formula & space group & system & theory & computed E$_g$ [eV] & experiment \\
\hline
TiWO$_5$ & Pm, monoclinic & - & r2SCANh & 2.41 & - \\
ScAlO3 & R32 & - & hybrid DFT (HSE06) & 6.31 & - \\
MnBi2Te4 & - & sheet, +3% biaxial strain in its plane & DFT-PBEsol & 0.55 & - \\
Mg2Zn3O5 & Cm & +4.5% shear strain between [010] and [001] & DFT-PBEsol & 1.46 & Zn0.6Mg0.4O (alloy, wurtzite, P63mc): optical gap = 4.35 eV (film, 298 K, approximate, excitonic absorption edge, barrier layers, optical transmittance) \\
ordered BaZr$_{0.5}$Ti$_{0.5}$O$_3$ & Pmm2, orthorhombic & - & DFT (LDA) & 2.29 & BaZr0.5Ti0.5O3 (alloy, Pm-3m): band gap = 3.3 eV (diffuse reflectance) \\
ordered GaTe$_{0.25}$Se$_{0.25}$S$_{0.5}$ & P3m1, trigonal & - & HSEsol & 0.99 & - \\
Sn2GeSiO8 & Cmmm & -2.4% uniaxial strain along [001] & HSE06@PBE & 3.44 & - \\
Li2WO3 & C2/c & on the lattice of Li2CrO3 & HSEsol & 0.00 & - \\